Calculated properties

Task: estimate the DFT-PBEsol result for hexagonal LiPbSi in P6₃/mmc (lattice parameters set to LiPbGe values) (remark: doubtful).
Answer: DOS within ~0.2 eV of E_F 0.433 states/eV per atom

Q: What does PET-MAD-S 1.6 (machine-learned potential) give for Sn2CGe in Pmn21?
A: The heat of formation is 0.53 eV/atom.

Q: What does DFT-PBE give for tetragonal SnSrTi₂O₆ in P4/mmm (remark: without LO-TO splitting)?
A: The highest-frequency Γ mode without LO–TO splitting is 697 cm^-1.

Task: estimate the DFT-PBEsol result for cubic La₃Pt₃Sb₄ in I-43d (lattice parameters set to La₃Pt₃Bi₄ values).
Answer: DOS within ~0.4 eV of E_F 0.814 states/eV per atom

Q: What does DFT-PBEsol give for tetragonal HfTi₃O₈ in P-4m2 (+1% (100) biaxial strain)?
A: The volume per atom is 12.1 Å³/atom.

In experiments on NbN (Fm-3m), the shear modulus is 165 GPa (Voigt average of elastic constants measured by neutron scattering), the Young's modulus is 400 GPa (sound velocity), the C11 is 608 GPa (295 K, neutron scattering), the C12 is 134 GPa (295 K, neutron scattering) and the C44 is 117 GPa (295 K, neutron scattering).
Q: What does vdW-DF-cx give for rocksalt niobium nitride?
A: The average v_F is 8.737 10⁵ m/s, the G_Hill is 132.6 GPa, the aggregate Young's modulus Y (VRH) is 349.9 GPa, the stiffness matrix element C11 is 693.7 GPa, the stiffness matrix element C12 is 136.8 GPa and the stiffness matrix element C44 is 76.63 GPa.

Q: What does PW91 give for an ultrathin sheet of BiInTe₃?
A: The calculated E_gap is 0.00 eV.

Task: estimate the HSE06@PBE result for trigonal CaZrO₃ (calcium zirconate) in P3m1 (+2% (0001) biaxial strain).
Answer: calculated minimum direct energy gap 5.628 eV